Calculations on orthorhombic intermetallic SrMg$_2$Au in Cmcm, no. 63 with DFT-r2SCAN yield a Debye temperature from elastic constants of 229.0 K.
With DFT-PBEsol, we obtain for Cs4Li4PoTe3 in I4mm a lowest q = 0 optical phonon frequency ν$_{opt}$ (minus sign if imaginary) of 46.36 cm^-1, a mean electronic dielectric constant ε$_∞$ of 4.978, a direction-averaged n(0) of 2.231 and a birefringence (n$_e$ − n$_o$) of -0.118.
Calculations on rhombohedral Ti$_2$Ge$_3$C$_5$ in R3m, no. 160 with DFT-PBEsol yield a hole effective mass m$_h$* harmonically averaged over directions of 0.516 m_e, a Voigt–Reuss–Hill shear modulus of 90.10 GPa, a Young's modulus (Voigt–Reuss–Hill average) of 231.1 GPa, a C$_{11}$ of 328.8 GPa and a C$_{12}$ of 104.3 GPa.
Calculations on Al2AsBi in C222 with PET-OMat-S (machine-learned potential) yield a bulk elastic modulus of 49 GPa.
Calculations on monoclinic intermetallic Fe$_2$AlGa$_3$ in C2, no. 5 with r²SCAN+rVV10 yield a magnetic moment of 0.55 μB per atom.
With DD-RSH-CAM, we obtain for monoclinic Na$_2$In$_2$SeTe$_3$ in C2, no. 5 a calculated band-gap energy of 2.61 eV.
With HSEsol, we obtain for monoclinic Li$_2$CuVS$_3$Se in Cm, no. 8 a m$_e$* of 1.83 m_e.
With r²SCAN+rVV10, we obtain for rhombohedral intermetallic Ba$_2$Ni in R-3m, no. 166 a volume of 41.4 Å³ per atom.
Calculations on monoclinic lanthanum dititanate in C2/m, no. 12 with DFT-PBEsol yield an E$_f$ of -3.34 eV/atom.
With PET-OMat-S (machine-learned potential), we obtain for Ta2NbW3 in P4/mmm a maximum phonon frequency at Γ (simulation cell) of 234.6 cm^-1.
With HISS, we obtain for orthorhombic intermetallic Ca$_3$Pd$_2$ in Immm, no. 71 (keeping the Ca$_3$Ag$_2$ lattice) a calculated band-gap energy of 0.00 eV.
With DFT-HSE06, we obtain for tetragonal indium gallium sulfide (In$_5$GaS$_8$) in I-4, no. 82 (at 2 gigapascals) a density of states within about 0.4 eV of the Fermi energy of 0.207 states/eV per atom.
With HSE12s, we obtain for cubic intermetallic Li$_2$MgCd in Fm-3m, no. 225 (keeping the Li$_2$MgIn lattice) a density of states within about 0.2 eV of the Fermi energy of 0.329 states/eV per atom and a mean carrier speed at the Fermi energy of 10.77 10⁵ m/s.
Calculations on orthorhombic CaLa$_2$AuAl$_3$Ge$_2$ in Amm2, no. 38 with DFT-PBEsol yield a calculated band-gap energy of 0.00 eV.
Calculations on monoclinic sodium lead sulfide (Na$_2$Pb$_2$S$_3$) in C2/m, no. 12 with DFT-HSE06 yield an E$_f$ of -0.82 eV/atom.
Calculations on monoclinic copper niobium oxide (CuNb$_3$O$_8$) in C2/c, no. 15 with DFT-HSE06 yield an average nearest-neighbor distance at the 6-coordinate Cu site of 2.298 Å.
Calculations on triclinic hafnium titanium selenide (Hf$_3$TiSe$_8$) in P1, no. 1 with SevenNet-0+D3(BJ) (machine-learned potential) yield a v$_t$ (polycrystal) of 1.829 km s⁻¹ and a Debye temperature from elastic constants of 218.7 K.
With DFT-HSE06, we obtain for tetragonal intermetallic TiAg$_2$Au in I4/mmm, no. 139 (remark: doubtful: it relaxed to a cell whose proportions differ from the given one's by over 8%) a calculated band-gap energy of 0.00 eV.
Calculations on BCl in P42/nmc (at 0.5 GPa) with PET-OMat-S+D3(BJ) (machine-learned potential) (remark: without LO-TO splitting) yield an ω$_{max}$(Γ) of 1377 cm^-1. Experiment gives BCl (P42/nmc) at ambient pressure a highest zone-centre phonon of 1302 cm⁻¹ (Raman and infrared spectroscopy).
With M06, we obtain for ScInAl2N4 in P2/m (+2% biaxial strain in the (001) plane, other dimensions held) a calculated band-gap energy of 3.64 eV.
With r²SCAN+SOC, we obtain for orthorhombic intermetallic TaMo$_5$ in Cmmm, no. 65 a density of states within about 0.2 eV of the Fermi energy of 0.474 states/eV per atom.
With DFT-PBEsol, we obtain for monoclinic In$_4$Al$_2$NSb$_5$ in Pm, no. 6 a volume of 28.8 Å³ per atom.
With LAK, we obtain for Ba3GeN in Pm-3m a calculated band-gap energy of 0.00 eV.
With DFT-PBEsol, we obtain for monoclinic intermetallic ZrAuGa in C2/m, no. 12 a lowest q = 0 optical phonon frequency ν$_{opt}$ (minus sign if imaginary) of 55.99 cm^-1, a total EPC strength λ of 0.602 and an electronic mean free path at room temperature of 3.180 nm.